Calculated properties

formula  space group  case  theory  remark  result  expt.
CO2-III  Cmce  at 4 GPa  r2SCAN  -  directionally averaged hole effective mass (harmonic mean) 2.288 m_e  -
CsMnBr3  Pm-3m  -  r2SCAN  -  volume 31 Å^3/atom  CsMnBr3 (P63/mmc): volume 32.76 Å³/atom (diffraction)
CoPtSn₈  C222, orthorhombic  -  PBEsol  -  volume 22 Å^3/atom  -
PdB  Cmcm, orthorhombic  -  r2SCAN  -  volume 10 Å^3/atom  -
NbMoAuAl₅  Pmm2, orthorhombic  -  HSE06  -  density of states within about 0.2 eV of the Fermi energy 0.254 states/eV per atom; arithmetic mean of the Voigt and Reuss shear moduli 95.30 GPa; Young's modulus (Voigt–Reuss–Hill average) 235.9 GPa; isotropic Poisson ratio (VRH) 0.238; polycrystalline longitudinal sound velocity 6.312 km/s; shear sound speed (polycrystalline) 3.701 km/s  -
TaCoIr  Pmm2, orthorhombic  -  r2SCAN  -  volume 14 Å^3/atom  -
Al₄NbC₅  I4/m, tetragonal  -  PBEsol  -  density of states within about 0.2 eV of the Fermi energy 0.517 states/eV per atom  -
Hf₃Br₂Cl₄  P3m1, trigonal  -  LDA  -  theoretical bandgap energy 0.5 eV  -
Sr₅PbSe₆  P3̄1m, trigonal  -  HSE06  -  theoretical min. direct gap 3.240 eV; directionally averaged hole effective mass (harmonic mean) 0.569 m_e  -
PbHg2S3  P3m1  -  DD-PBE0  -  theoretical bandgap energy 0.9 eV  -
delafossite YCuO₂  R3̄m, rhombohedral  biaxially strained by +3% in the (0001) plane, cell otherwise fixed  OFR2  -  electron effective mass 0.74 m_e  -
C10H4F3NO2S  P21/c  at 4 GPa  optB88-vdW  doubtful  electron effective mass 6.99 m_e  -
3R graphite (C)  -  -0.75% [112̄0] uniaxial strain  rev-vdW-DF2  -  strain energy Es 1.630 meV per atom; uniaxial tensile stress (negative in compression) -7.805 GPa  -
HI₃  P2₁/m, monoclinic  -  PET-MAD-S 1.6+D3(BJ) (machine-learned potential)  -  volume 36 Å^3/atom  -
Pt₄NiAg  P4/mmm, tetragonal  non-spin-polarized  r2SCAN  doubtful  lattice parameter c 11.66 angstrom  -
CaSc2CSn  P4/mmm  -  PET-OMAD-S (machine-learned potential)  -  volume 20 Å^3/atom  -
Sr3PbS4  P4/mmm  -  PET-OMat-S+D3(BJ) (machine-learned potential)  without LO-TO splitting  highest phonon wavenumber at q = 0 (without LO–TO splitting) 240 1/cm  -
Hg₂BeSeTe₂  P3m1, trigonal  -  PET-OMat-S (machine-learned potential)  -  ΔHf -0.1 eV/atom  -
Li₂HCl  R3̄m, rhombohedral  biaxial ε∥ = +3%, (0001) plane  WC  -  electron effective mass 0.48 m_e  -
n = 2 Ruddlesden–Popper Sr₃Ti₂O₇  -  biaxially strained by -4.5% in the (110) plane, cell otherwise fixed  HSE06  -  theoretical min. direct gap 3.713 eV  -
Li₉NTe₃  Pm3̄m, cubic  -  r2SCAN  -  volume 17 Å^3/atom  -
InZnI₃  C2/m, monoclinic  -  optB88-vdW  -  theoretical bandgap energy 2.6 eV  -
Bi₂Se₂Te  R3m, rhombohedral  biaxial ε∥ = +1%, (0001) plane  GW (G0W0@PBE)  -  theoretical min. direct gap 0.614 eV  unstrained Bi2Se2Te (alloy, R-3m): band gap 0.25 eV (ARPES at 10-80 K)
Cs₂TlGaCl₆  P4/mmm, tetragonal  -  PBEsol  -  theoretical bandgap energy 0.0 eV  -
Fe₃Co₄Ga  P4/mmm, tetragonal  -  r2SCAN+SOC  -  magnetic moment 1.9 μ_B/atom  -
C14H12CoN2O10  P-1  at 4 GPa  LC-ωPBE  -  theoretical bandgap energy 7.6 eV  -
Al2MoC2  P-6m2  -  HSE06  -  density of states within about 0.2 eV of the Fermi energy 0.267 states/eV per atom  -
ZrPtGe₂  P4/nmm, tetragonal  pressurized to 4 GPa  PBEsol  -  volume 17 Å^3/atom  -
Ga5Al3AsSb7  Pmm2  -  PBEsol  -  volume 28 Å^3/atom  -
Mg₂BiI  P4/mmm, tetragonal  -  LDA  doubtful: it includes the strain energy of another functional's geometry  ΔHf -0.6 eV/atom  -
Ag₂SiTe₃  Imm2, orthorhombic  -  r2SCAN  -  volume 30 Å^3/atom  -
Zr2WSi2  P4/mbm  +1.6% biaxial strain in the (001) plane  LAK  -  power reflection coefficient at 589 nm 49.94 %; refractive index at 589 nm 3.420; extinction coefficient at 589 nm 2.791; refractive index at 193 nm 2.322; extinction coefficient at 193 nm 2.140  -